Simulation summary

Task: estimate the HSE06+D3(BJ) result for a neutral vacancy on the Br sublattice (site 3 of 3) in ZrIBr2 (space group Amm2) (32-atom cell).
Answer: calculated largest Eg near the Fermi energy 0.203 eV and calculated ε(lowest unoccupied) − ε(highest occupied) 0.000 eV

Q: What does HSE give for a Ga substitutional on Mn (site 2 of 2) in alpha-manganese molybdate (1 in 4) (remark: not the ground state; doubtful)?
A: The calculated largest Eg near the Fermi energy is 2.051 eV, the calculated ε(lowest unoccupied) − ε(highest occupied) is 0.379 eV, the net spin magnetization integrated over the cell is 14 μB and the largest local magnetic moment (spin contribution) is 4.530 μB.

Task: estimate the DD-PBE0 result for a Zr substitutional on Al (site 2 of 2) in monocalcium aluminate (space group P21/m) (1 in 8).
Answer: calculated largest Eg near the Fermi energy 5.152 eV, calculated ε(lowest unoccupied) − ε(highest occupied) 2.490 eV and net spin magnetization integrated over the cell 1 μB

Q: What does HSE give for Br substituting for O (site 2 of 2) in La3BiO6 (space group R-3) (1 in 24)?
A: The calculated largest Eg near the Fermi energy is 1.697 eV, the calculated ε(lowest unoccupied) − ε(highest occupied) is 1.542 eV, the net spin magnetization integrated over the cell is 1 μB and the largest local magnetic moment (spin contribution) is 0.134 μB.

Task: estimate the r²SCANh result for CuPN2 (space group I-42d).
Answer: calculated largest Eg near the Fermi energy 3.029 eV and calculated ε(lowest unoccupied) − ε(highest occupied) 3.029 eV

Q: What does GW (G0W0@r²SCAN) give for Pb substituting for Se (site 2 of 2) in SeO2 (space group Pmc21) (25% Pb)?
A: The calculated largest Eg near the Fermi energy is 1.824 eV and the calculated ε(lowest unoccupied) − ε(highest occupied) is 1.824 eV.

Task: estimate the TM result for In2Ga3Al3N8 (space group R3m).
Answer: calculated largest Eg near the Fermi energy 1.713 eV and calculated ε(lowest unoccupied) − ε(highest occupied) 1.713 eV

Q: What does DD-r²SCANH give for In5Ga3Te2Se6 (space group P3m1)?
A: The calculated largest Eg near the Fermi energy is 1.002 eV and the calculated ε(lowest unoccupied) − ε(highest occupied) is 1.002 eV.

Q: What does LDA give for Pb6SnSe2Te5 (space group I4mm)?
A: The calculated largest Eg near the Fermi energy is 0.478 eV and the calculated ε(lowest unoccupied) − ε(highest occupied) is 0.478 eV.

Q: What does HSE give for an Au substitutional on Be in β-beryllium oxide (1 in 32)?
A: The calculated largest Eg near the Fermi energy is 3.819 eV, the calculated ε(lowest unoccupied) − ε(highest occupied) is 1.917 eV, the net spin magnetization integrated over the cell is 1 μB and the largest local magnetic moment (spin contribution) is 0.486 μB.
Measurements on undoped BeO (P63mc) find a band gap of 10.5 eV.

Task: estimate the HSE result for Ba2BiTaO6 (space group R-3).
Answer: calculated largest Eg near the Fermi energy 3.609 eV and calculated ε(lowest unoccupied) − ε(highest occupied) 3.609 eV
In experiments on Ba2BiTaO6 (R-3), the band gap is 3.2 eV (film, 40 nm, optical absorption).

Q: What does DD-r²SCANH give for an O substitutional on F (site 1 of 3) in MgAu2F8 (space group C2/m) (1 in 24)?
A: The calculated largest Eg near the Fermi energy is 6.013 eV, the calculated ε(lowest unoccupied) − ε(highest occupied) is 6.013 eV, the net spin magnetization integrated over the cell is 1 μB and the largest local magnetic moment (spin contribution) is 0.866 μB.

Task: estimate the GGA-PBEsol result for a S substitutional on Te in MgCd3Te4 (space group P-43m) (1 in 16).
Answer: calculated largest Eg near the Fermi energy 1.012 eV and calculated ε(lowest unoccupied) − ε(highest occupied) 1.012 eV

Q: What does DD-RSH-CAM give for Sb substituting for Ca in LiCa4B3N6 (space group Im-3m) (12.5% Sb) (remark: doubtful)?
A: The calculated largest Eg near the Fermi energy is 2.943 eV, the net spin magnetization integrated over the cell is 0.500 μB and the largest local magnetic moment (spin contribution) is 0.165 μB.

Task: estimate the vdW-DF-C09 result for a neutral vacancy on the N sublattice (site 3 of 3) in SrLa2P2N6 (space group P-1) (33-atom cell).
Answer: calculated largest Eg near the Fermi energy 1.538 eV and calculated ε(lowest unoccupied) − ε(highest occupied) 0.000 eV

Task: estimate the HSE result for a neutral vacancy on the Be sublattice in CsBeBr3 (space group C2/m) (40-atom cell).
Answer: calculated largest Eg near the Fermi energy 3.486 eV and calculated ε(lowest unoccupied) − ε(highest occupied) 1.946 eV

Q: What does HSE give for Te substituting for Br in a sheet of RhBr3 (1 in 24)?
A: The calculated largest Eg near the Fermi energy is 1.849 eV, the calculated ε(lowest unoccupied) − ε(highest occupied) is 1.849 eV, the net spin magnetization integrated over the cell is 1 μB and the largest local magnetic moment (spin contribution) is 0.450 μB.

Task: estimate the HSE result for AgBi2S3F (space group P21/m) (remark: doubtful: it relaxed to a cell whose proportions differ from the given one's by over 8%).
Answer: calculated largest Eg near the Fermi energy 1.718 eV and calculated ε(lowest unoccupied) − ε(highest occupied) 1.718 eV

Task: estimate the HSE result for CdHgSSe (space group P3m1).
Answer: calculated largest Eg near the Fermi energy 0.695 eV and calculated ε(lowest unoccupied) − ε(highest occupied) 0.695 eV

Q: What does HSE give for a C substitutional on N (site 2 of 5) in GaAl5N5P (space group Cm) (1 in 15) (remark: doubtful)?
A: The calculated largest Eg near the Fermi energy is 1.121 eV, the net spin magnetization integrated over the cell is 0.000 μB and the largest local magnetic moment (spin contribution) is 0.000 μB.

Q: What does SCAN+rVV10 give for a neutral vacancy on the Te sublattice in WMoS3Te (space group R3m) (54-atom cell)?
A: The calculated largest Eg near the Fermi energy is 0.482 eV and the calculated ε(lowest unoccupied) − ε(highest occupied) is 0.482 eV.

Q: What does LDA give for Pt substituting for Mg in MgTa2O6 (space group P42/mnm) (1 in 4)?
A: The calculated largest Eg near the Fermi energy is 0.633 eV and the calculated ε(lowest unoccupied) − ε(highest occupied) is 0.633 eV.
Experimentally, undoped MgTa2O6 (P42/mnm) has a band gap of 4.28 eV (absorption edge in optical transmission).

Q: What does r²SCAN give for a neutral Li-on-Ir antisite defect in LiNbIrAl (space group F-43m) (32-atom cell)?
A: The calculated largest Eg near the Fermi energy is 0.225 eV and the calculated ε(lowest unoccupied) − ε(highest occupied) is 0.000 eV.

Q: What does PBE0 give for an Au substitutional on Si (6-fold site) in benitoite-type BaSi4O9 (1 in 8) (remark: doubtful)?
A: The calculated largest Eg near the Fermi energy is 3.025 eV.